compound & space group & lab value & functional & average volume per atom [A^3/atom] \\
\hline
ordered SiTe0.5S0.5 & #11 & - & r²SCAN+rVV10 & 25 \\
B10NiTb2 & #55 & - & r2SCAN & 10 \\
CaMg2Sb2 & #164 & volume = 28.51 Å³/atom (diffraction) & r2SCAN & 28 \\
famatinite (Cu3S4Sb) & - & volume = 19.49 Å³/atom (diffraction) & r2SCAN & 19 \\
O5SbV & #15 & - & HSE06 & 14 \\
Sn5Se7 & C2/m & - & r²SCAN+rVV10 & 27 \\
Fe2O5Sr3 & #71 & - & r2SCAN & 14 \\
Cu4Hf3 & #139 & - & r2SCAN & 16 \\
O4SnZr & #65 & - & HSE06 & 12 \\
Au4Ca2Ga3 & #12 & - & r2SCAN & 20 \\
CdO5Sb2 & #61 & - & r2SCAN & 14 \\
Sr3Fe2O5Br2 & I4/mmm & volume = 16.56 Å³/atom (diffraction) & r²SCAN+U+rVV10 & 17 \\